Simulation summary

r2SCAN+U run on Mn3TeO6 (#148) finished: atomic volume = 12.2 A^3/atom [experimental value: volume = 12.11 Å³/atom (293 K, diffraction)]
r2SCAN meta-GGA run on KLaPdO3 (C2/m) finished: atomic volume = 16.0 A^3/atom [experimental value: volume = 15.97 Å³/atom (294 K, diffraction)]
r2SCAN meta-GGA run on RuPO4 (#63) finished: atomic volume = 10.9 A^3/atom
r2SCAN meta-GGA run on YAgW2O8 (#12) finished: atomic volume = 12.7 A^3/atom
r2SCAN meta-GGA run on Ba(O2)2 (P21/c) finished: atomic volume = 17.0 A^3/atom
r2SCAN meta-GGA run on FePd2Se2 (#72) finished: atomic volume = 16.7 A^3/atom
r2SCAN meta-GGA run on Mg6GaO8 (#225) finished: atomic volume = 9.9 A^3/atom
r2SCAN meta-GGA run on Fe2Co3Ge (#164) finished: atomic volume = 11.6 A^3/atom